compound & space group & case & functional & remark & result & measured \\
\hline
rhombohedral BiFeO₃ & - & - & DSH & - & calculated E_gap 4.35 eV & - \\
V₄C₃ & C2/m, No. 12 & - & DFT (PBEsol) & - & near-Fermi-level density of states (DOS, window half-width ≈ 0.2 eV) 0.558 states/eV per atom; polycrystalline shear modulus in the Voigt-Reuss-Hill approximation 147.0 GPa; Young's modulus (Voigt–Reuss–Hill average) 369.1 GPa; total-energy difference E − E_Cmmm 32.86 meV atom⁻¹; ν (Hill average) 0.255; polycrystalline longitudinal sound velocity 8.744 km s⁻¹ & - \\
Hg2Cd3S3Te2 & R3m & - & PET-OMat-S (machine-learned potential) & without LO-TO splitting & highest phonon wavenumber at q = 0 (without LO–TO splitting) 269 cm⁻¹ & - \\
Sc2TaNbO8 & P-1 & - & DFT (PBEsol) & - & hole conductivity effective mass (directional harmonic mean) 2.897 mₑ; polycrystalline shear modulus in the Voigt-Reuss-Hill approximation 98.47 GPa; Young's modulus (Voigt–Reuss–Hill average) 254.4 GPa; highest Γ-point phonon frequency of the simulation cell 836.8 cm⁻¹; ν (Hill average) 0.292; polycrystalline longitudinal sound velocity 7.615 km s⁻¹ & - \\
CdPb₅Se₃Te₃ & P3m1, No. 156 & - & DFT (r2SCAN) & - & min. optical phonon freq. at Γ (imag. as negative) 18.81 cm⁻¹ & - \\
Cd₂Mg₂SeTe₃ & P3m1, No. 156 & - & hybrid DFT (HSE06) & - & calculated E_gap 2.02 eV & - \\
Cu2HgSnSe3Te & Cm & -0.5% biaxial strain in the (010) plane & PET-OMAD-S (machine-learned potential) & without LO-TO splitting & highest phonon wavenumber at q = 0 (without LO–TO splitting) 216 cm⁻¹ & - \\
Ca₂In₂S₅ & P3̄m1, No. 164 & - & vdW-DF2 & - & calculated minimum direct band gap 0.332 eV & - \\
In₅GaAs₆ & P31m, No. 157 & same cell size and shape as In₅GaP₆ & hybrid DFT (HSE06) & - & calculated minimum direct band gap 1.105 eV & - \\
KLiTa₂O₆ & Pmm2, No. 25 & - & DFT (PBEsol) & - & elastic Debye temperature θ_D 536.8 K & - \\
Sn₃Pb₂Si₃ & Amm2, No. 38 & P = 3 GPa & hybrid DFT (HSE06) & - & average volume per atom 28.6 A^3/atom & - \\
KScSeTe & R3m, No. 160 & - & MACE-MPA-0 (machine-learned potential) & - & average volume per atom 29.9 A^3/atom & - \\
AlBAs₂ & P4̄m2, No. 115 & +0.8% [001] uniaxial strain & PET-OMat-S (machine-learned potential) & - & average volume per atom 18.6 A^3/atom & - \\
In₂AsSb & I4̄2d, No. 122 & - & optB88-vdW & - & ΔE_f -0.17 eV atom⁻¹ & - \\
HfZr₃C & Pm3̄m, No. 221 & - & MACE-MPA-0 (machine-learned potential) & without LO-TO splitting & highest phonon wavenumber at q = 0 (without LO–TO splitting) 396 cm⁻¹ & - \\
Al₂GaSb₃ & R3, No. 146 & - & DFT (PBEsol) & - & calculated E_gap 0.44 eV & - \\
RbPdO₆Br & P312, No. 149 & - & SevenNet-0+D3(BJ) (machine-learned potential) & - & ΔE_f -0.32 eV atom⁻¹ & - \\
Nb5Si & Cmmm & - & DFT (PBEsol) & - & ΔE_f -0.21 eV atom⁻¹ & - \\
LiLuAg₂P₂ & P3̄m1, No. 164 & - & hybrid DFT (HSE06) & - & calculated minimum direct band gap 1.288 eV & - \\
δ-HfN & - & - & DFT (PBEsol) & without LO-TO splitting & highest phonon wavenumber at q = 0 (without LO–TO splitting) 503 cm⁻¹ & - \\
Pb₆SSe₅ & C2/m, No. 12 & -1% (100) biaxial strain & GFN1-xTB (tight binding) & - & average volume per atom 25.3 A^3/atom & - \\
wurtzite CdS & P63mc & +3% biaxial strain in the (0001) plane & DFT (r2SCAN) & - & average volume per atom 26.2 A^3/atom & unstrained CdS (P63mc): volume = 25.12 Å³/atom (diffraction) \\
ScSbO₄ & P2/c, No. 13 & - & r2SCAN0 & - & calculated minimum direct band gap 5.986 eV & - \\
La2CrMoO8 & C2 & - & DFT (PBEsol) & - & average volume per atom 13.3 A^3/atom & - \\